DFT results

Ta2Mo2O11 (R-3m) | r2SCAN, of the electrons alone, at long wavelengths | birefringence 0.143 | refractive index 2.038
ordered Ba0.5Ca0.5O2 (P-1) | r2SCAN, of the electrons alone, at long wavelengths | birefringence 0.106 | refractive index 1.821
fresnoite (Ba2TiSi2O8) | r2SCAN, of the electrons alone, at long wavelengths | birefringence 0.030 | refractive index 1.778; vs lab value: size of the birefringence 0.01 (fresnoite, single crystal, at 589 nm, synthetic), refractive index 1.775 (fresnoite)
ordered Ta0.5Nb0.5ON (C2/m) | r2SCAN, of the electrons alone, at long wavelengths | birefringence 0.264 | refractive index 2.696
BaTa2O6 (P-31m) | r2SCAN, of the electrons alone, at long wavelengths | birefringence 0.241 | refractive index 1.924
BiAuO2 (C2/c) | r2SCAN, of the electrons alone, at long wavelengths | birefringence 0.634 | refractive index 2.538
TlBO3 (R-3c) | HSE06, of the electrons alone, at long wavelengths | birefringence 0.128 | refractive index 2.001
chekhovichite (Bi2Te2O5(TeO3)2) | r2SCAN, of the electrons alone, at long wavelengths | birefringence 0.078 | refractive index 2.239; vs lab value: Bi2Te2O5(TeO3)2 (chekhovichite, P21): refractive index 2.45 (at 589 nm, least principal value)
Mg2TiO4 (P4122) | HSE06, of the electrons alone, at long wavelengths | birefringence 0.018 | refractive index 1.888; vs lab value: Mg2TiO4 (cubic, Fd-3m): refractive index 1.959 (at 589 nm)
CaY2O4 (Fd-3m) | r2SCAN, of the electrons alone, at long wavelengths | birefringence 0.000 | refractive index 1.864
zircon ThGeO4 | HSE06, of the electrons alone, at long wavelengths | birefringence 0.079 | refractive index 1.882; vs lab value: refractive index 1.954 (at 589 nm, along c, polarizing microscope)
Ag2VO2(PO4) (C2/m) | HSE06, of the electrons alone, at long wavelengths | birefringence 0.135 | refractive index 1.964
Gd2Mo3O12 (C2/c) | HSE06, on the structure from r2SCAN, of the electrons alone, at long wavelengths | birefringence 0.049 | refractive index 1.970; vs lab value: Gd2Mo3O12 (orthorhombic, Pba2): refractive index 1.8637 (single crystal, at 1064.2 nm, greatest principal value)
ZrSnO4 (Cmmm) | r2SCAN, of the electrons alone, at long wavelengths | birefringence 0.148 | refractive index 2.079
Bi4Ta2O11 (P-1) | HSE06, of the electrons alone, at long wavelengths | birefringence 0.079 | refractive index 2.280
BiCd4O(BO3)3 (Cm) | r2SCAN, of the electrons alone, at long wavelengths | birefringence 0.047 | refractive index 1.999